Computed values

- CrGaB2O6 (R-3, No. 148), ↑↑↓: HSE06 theoretical band gap 5.19 eV
- TaRuCoGa (F-43m, No. 216), (111) biaxial strain, ε = +1%: HISS net magnetic moment 0.25 μB per atom
- Ni4GeS4Se (R3m, No. 160): LDA density of states within about 0.2 eV of the Fermi level 0.658 states/eV per atom
- Ga2Si2S7 (C2/m, No. 12): SCAN theoretical band gap 1.48 eV
- Ta3Nb4 (R3m, No. 160): r2SCAN density of states within about 0.2 eV of the Fermi level 1.353 states/eV per atom
- Ca2Ga6SiGe (Amm2): HSE06 (remark: doubtful: it includes the strain energy of another functional's geometry) formation energy -0.29 eV per atom
- Ag9Zn (Pmmm, No. 47): r2SCAN+SOC (remark: doubtful: the k-mesh, or the interpolation on it, may be too coarse) density of states within about 0.2 eV of the Fermi level 0.269 states/eV per atom
- Nb2VCr (P4/mmm): MACE-MPA-0 (machine-learned potential) lowest optical phonon at the zone centre (negative if imaginary) 119.0 cm⁻¹
- SbICl6 (P-421m): SevenNet-l3i5+D3(BJ) (machine-learned potential) lowest optical phonon at the zone centre (negative if imaginary) 21.14 cm⁻¹
- ZrPoTe (P63mc): rev-vdW-DF2 formation energy -0.75 eV per atom
- S (Pnnm), -1.5% biaxial strain in the (001) plane: rev-vdW-DF2 volume 24.7 Å³ per atom [measured: unstrained S (Pnnm): volume 26.05 Å³/atom (diffraction)]
- Nb5Te2 (I4/mmm, No. 139): r2SCAN+D3(BJ) (remark: without LO-TO splitting) highest zone-center phonon frequency 237 cm⁻¹